formula	symmetry	functional	remark	result	measured
Cd2Mn3SSe4	R3m, No. 160	MACE-MPA-0 (machine-learned potential)	not the ground state; without LO-TO splitting	highest Γ-point phonon frequency 274 cm-1	-
scheelite-type YVO4	-	DFT (PBEsol)	-	lowest zone-center optical phonon frequency (negative if imaginary) 148.7 cm-1; orientation-averaged phonon thermal conductivity at 300 K 6.486 W m⁻¹ K⁻¹; κ_L (⊥ c, 300 K) 6.872 W m⁻¹ K⁻¹; κ_ph ∥ c at 300 K 5.714 W m⁻¹ K⁻¹; average lattice thermal conductivity of the isotopically pure crystal at 300 K 6.489 W m⁻¹ K⁻¹	YVO4 (I41/amd): thermal conductivity 9.5 W/(m K) (single crystal, along c, undoped, approximate literature average), thermal conductivity 8.9 W/(m K) (in the basal plane, 295 K, quasi-one-dimensional flash method)